DFT results

With r2SCAN, we obtain for In3Ga [Cmmm] a mean density of states in a window of roughly ±0.2 eV centred on E$_{F}$ of 0.413 states/eV per atom.
As measured, TiH2 (Fm-3m) has a volume of 7.42 Å³/atom (diffraction). With r2SCAN, we obtain for δ-TiH$_{2}$ an average volume per atom of 7.1 Å³ per atom.